DFT results

GFN1-xTB (tight binding) gives fcc titanium a longitudinal speed of sound in a polycrystal of 7.367 km/s, a transverse speed of sound in a polycrystal of 3.771 km/s and an elastic Debye temperature of 476.9 K. In experiments on Ti (P63/mmc), the longitudinal speed of sound is 6.07 km/s (polycrystal, 295 K), the transverse speed of sound is 3.125 km/s (polycrystal, 295 K) and the Debye temperature is 420 K (low-temperature value).

PBEsol gives a sheet of Sn3SSe3Te2 (remark: doubtful) a work function of 5.38 eV.

PET-OMat-S (machine-learned potential) gives Pt2Pd3RuSi3 (space group Pm) (-2.25% uniaxial strain parallel to [100]) an energy relative to the unstrained cell of 3.250 meV/atom and a uniaxial stress, positive in tension of -3.091 GPa.

rev-vdW-DF2 gives Sn2SSe (space group Pmn21) (+1.5% biaxial strain in the (010) plane) a mean electron mass of 0.20 m_e.